Task: estimate the WC result for PbGeSTe in R3m, rhombohedral.
Answer: ΔEf -0.30 eV/atom

Q: What does r²SCAN give for Ta4InTe4Se4 in F-43m, cubic?
A: The ΔEf is -0.65 eV/atom.

Q: What does PBEsol+D3(BJ) give for CuAuTe in Cmcm (remark: doubtful: it includes the strain energy of another functional's geometry)?
A: The ΔEf is 0.19 eV/atom.

Q: What does r²SCAN give for SnGePb6 in Amm2 (remark: doubtful: it includes the strain energy of another functional's geometry)?
A: The ΔEf is 0.13 eV/atom.

Q: What does r²SCAN give for Zr3N4 in Fd-3m (remark: doubtful: it includes the strain energy of another functional's geometry)?
A: The ΔEf is -1.82 eV/atom.

Q: What does SevenNet-0 (machine-learned potential) give for Sr4RuIrO8 in C2/m, monoclinic?
A: The ΔEf is -2.04 eV/atom.

Q: What does GGA-PBE give for InGa3As2Sb2 in Pm, monoclinic?
A: The ΔEf is -0.17 eV/atom.

Q: What does DFT-LDA give for Co3Au3PdZn in P4mm, tetragonal (remark: doubtful: it includes the strain energy of another functional's geometry)?
A: The ΔEf is 0.12 eV/atom.

Task: estimate the DFT-LDA result for InBPSb in P3m1, trigonal.
Answer: ΔEf 0.09 eV/atom

Q: What does WC give for MgZn2O3 in C2, monoclinic (remark: doubtful: it includes the strain energy of another functional's geometry)?
A: The ΔEf is -1.85 eV/atom.

Q: What does r²SCAN give for GeTi2O6 in C222, orthorhombic (remark: doubtful: it includes the strain energy of another functional's geometry)?
A: The ΔEf is -2.73 eV/atom.

Q: What does GGA-PBEsol give for Nb4Co7Ge6 in Im-3m?
A: The ΔEf is -0.40 eV/atom.

Q: What does GGA-PBE give for 4H-zinc monosulfide?
A: The ΔEf is -0.85 eV/atom.
In experiments on ZnS (sphalerite, F-43m), the formation enthalpy is -206 kJ/mol (298 K).

Q: What does GGA-PBEsol give for AgPbAs in P42/mmc, tetragonal?
A: The ΔEf is 0.22 eV/atom.

Q: What does PBE+D3(BJ) give for NbW2ReS8 in P3m1, trigonal?
A: The ΔEf is -0.86 eV/atom.

Q: What does PBE+D3(BJ) give for CdZnAsI in R3m, rhombohedral?
A: The ΔEf is -0.25 eV/atom.

Q: What does PW91 give for Zr2SiC3 in Cm, monoclinic (remark: doubtful: it includes the strain energy of another functional's geometry)?
A: The ΔEf is 0.25 eV/atom.

Task: estimate the GGA-PBEsol result for AgLiCuS2 in I-4m2, tetragonal.
Answer: ΔEf -0.27 eV/atom

Task: estimate the GGA-PBEsol result for ScInO3 in R-3c, rhombohedral (remark: doubtful: it includes the strain energy of another functional's geometry).
Answer: ΔEf -2.51 eV/atom

Q: What does r²SCAN give for HfSiO4 (hafnium(IV) silicate) in P2, monoclinic?
A: The ΔEf is -3.23 eV/atom.
When HfSiO4 (I41/amd) is measured, the formation enthalpy is -2050 kJ/mol, or -3.542 eV/atom (powder, 298 K, drop solution calorimetry).

Q: What does GGA-PBEsol give for Ga2AlAsSb2 in I-4m2?
A: The ΔEf is 0.02 eV/atom.

Q: What does DFT-LDA give for Sc5AlN6 in C2/m (remark: doubtful: it includes the strain energy of another functional's geometry)?
A: The ΔEf is -2.12 eV/atom.

Task: estimate the AM05 result for Y4Pd4AlBi in P4/m, tetragonal (remark: doubtful: it includes the strain energy of another functional's geometry).
Answer: ΔEf -0.83 eV/atom

Task: estimate the GGA-PBEsol result for Mg2CdZnS4 in C2/m, monoclinic.
Answer: ΔEf -0.99 eV/atom